PBEsol gives Cs2PdH4 (space group P42/mnm) an average electronic part of the relative permittivity of 3.053, a polarization-averaged long-wavelength refractive index of 1.747 and a birefringence (ne − no) of 0.021.
r2SCAN+D3(BJ) predicts that BaSrCa2Zn2Te6 (space group Amm2) has an average electronic part of the relative permittivity of 6.558 and a polarization-averaged long-wavelength refractive index of 2.561.
PBEsol predicts that TiAsPO6F2 (space group P3m1) has an average electronic part of the relative permittivity of 3.459, a polarization-averaged long-wavelength refractive index of 1.860 and a birefringence (ne − no) of -0.314.
Measurements on LaAlO3 (R-3c) find an electronic permittivity of 4.51 (perovskite, single crystal, FTIR reflectivity with factorized TO-LO fit) and a refractive index of 2 (at 1240 nm, spectroscopic ellipsometry). PBEsol gives rhombohedral LaAlO3 an average electronic part of the relative permittivity of 4.781, a polarization-averaged long-wavelength refractive index of 2.187 and a birefringence (ne − no) of -0.018.
r2SCAN predicts that Fr3CsBr4Cl4 (space group Amm2) has an average electronic part of the relative permittivity of 3.068 and a polarization-averaged long-wavelength refractive index of 1.752.
r2SCAN gives MgInBr3 (space group Pm-3m) an average electronic part of the relative permittivity of 4.188, a polarization-averaged long-wavelength refractive index of 2.046 and a birefringence (ne − no) of 0.000.
PBEsol predicts that BaCu2O2 (space group I41/amd) ([001]–[100] shear strain: +6.75%) (remark: doubtful) has an average electronic part of the relative permittivity of 6.305 and a polarization-averaged long-wavelength refractive index of 2.511.
PBEsol gives Ba5P4 (space group Cmce) ((001)-plane biaxial strain: +3%, cell clamped out of plane) (remark: doubtful) an average electronic part of the relative permittivity of 9.740 and a polarization-averaged long-wavelength refractive index of 3.121.
r2SCAN+D3(BJ) predicts that Sr2H3Br (space group P-3m1) has an average electronic part of the relative permittivity of 3.930, a polarization-averaged long-wavelength refractive index of 1.982 and a birefringence (ne − no) of -0.076.
PBEsol gives RbCsMgBrCl3 (space group I4mm) an average electronic part of the relative permittivity of 2.813, a polarization-averaged long-wavelength refractive index of 1.677 and a birefringence (ne − no) of -0.007.
EV93 gives NaAg4I5 (space group I4/mmm) an average electronic part of the relative permittivity of 5.650, a polarization-averaged long-wavelength refractive index of 2.377 and a birefringence (ne − no) of -0.022.
r2SCAN+D3(BJ)-ATM gives NaInH4 (space group Cmcm) an average electronic part of the relative permittivity of 3.048 and a polarization-averaged long-wavelength refractive index of 1.746.
PBEsol predicts that Ga4P3As (space group P3m1) (remark: doubtful) has an average electronic part of the relative permittivity of 10.94 and a polarization-averaged long-wavelength refractive index of 3.308.
r2SCAN gives LaGaF6 (space group R-3) (remark: doubtful) an average electronic part of the relative permittivity of 1.983 and a polarization-averaged long-wavelength refractive index of 1.408.
PBEsol predicts that Li3SbS4 (space group P-43m) (remark: doubtful) has an average electronic part of the relative permittivity of 4.724 and a polarization-averaged long-wavelength refractive index of 2.173.
r2SCAN predicts that Na2AgAsTe4 (space group I-4) (remark: doubtful) has an average electronic part of the relative permittivity of 10.93 and a polarization-averaged long-wavelength refractive index of 3.306.
PBEsol gives CsK3GaI5 (space group P1) an average electronic part of the relative permittivity of 3.475 and a polarization-averaged long-wavelength refractive index of 1.864.
PBEsol predicts that Ba4SeS2Te (space group Pmmm) has an average electronic part of the relative permittivity of 5.481 and a polarization-averaged long-wavelength refractive index of 2.341.
Experimentally, unstrained InP (F-43m) has an electronic permittivity of 9.52 (single crystal, optical value extrapolated to zero energy). Experimentally, unstrained InP (phase not stated) has a refractive index of 3.1 (high-frequency optical limit). PBEsol gives WZ InP ((11-20) in-plane biaxial strain of -1.6%) (remark: doubtful) an average electronic part of the relative permittivity of 11.11 and a polarization-averaged long-wavelength refractive index of 3.333.
r2SCAN predicts that TiGe3O8 (space group P-4m2) has an average electronic part of the relative permittivity of 2.385, a polarization-averaged long-wavelength refractive index of 1.544 and a birefringence (ne − no) of 0.002.
PBEsol predicts that MoN2 (space group P-6m2) has an average electronic part of the relative permittivity of 15.15 and a polarization-averaged long-wavelength refractive index of 3.893.
r2SCAN predicts that AgBSe2 (space group C2/c) has an average electronic part of the relative permittivity of 6.625 and a polarization-averaged long-wavelength refractive index of 2.574.
PBEsol predicts that MgZnHgO3 (space group P2/m) (-1% axial strain in the [001] direction) (remark: doubtful) has an average electronic part of the relative permittivity of 6.354 and a polarization-averaged long-wavelength refractive index of 2.521.
r2SCAN predicts that Sc3GaO6 (space group R-3) has an average electronic part of the relative permittivity of 4.178, a polarization-averaged long-wavelength refractive index of 2.044 and a birefringence (ne − no) of -0.015.
r2SCAN predicts that Li2Ba2ZrSe3S2 (space group C2/m) (remark: doubtful) has an average electronic part of the relative permittivity of 5.744 and a polarization-averaged long-wavelength refractive index of 2.397.
PBEsol gives RbK4F5 (space group C2/m) an average electronic part of the relative permittivity of 2.052 and a polarization-averaged long-wavelength refractive index of 1.432.
r2SCAN+D3(BJ)-ATM gives Rb2MgI4 (space group I4/mmm) an average electronic part of the relative permittivity of 3.168, a polarization-averaged long-wavelength refractive index of 1.780 and a birefringence (ne − no) of -0.025.
LDA predicts that Mg4ZnO5 (space group I4/m) has an average electronic part of the relative permittivity of 3.504, a polarization-averaged long-wavelength refractive index of 1.872 and a birefringence (ne − no) of 0.021.
r2SCAN+D3(BJ) predicts that BaTaNbO6 (space group Cm) has an average electronic part of the relative permittivity of 3.781 and a polarization-averaged long-wavelength refractive index of 1.944.
GAM gives In2SeS (space group R3m) (remark: doubtful) an average electronic part of the relative permittivity of 6.897 and a polarization-averaged long-wavelength refractive index of 2.626.
r2SCAN+D3(BJ) gives LiZrNO (space group Pmmn) an average electronic part of the relative permittivity of 5.980 and a polarization-averaged long-wavelength refractive index of 2.445.
PBEsol predicts that Fr3TeSe (space group P-6) (remark: doubtful) has an average electronic part of the relative permittivity of 4.682 and a polarization-averaged long-wavelength refractive index of 2.164.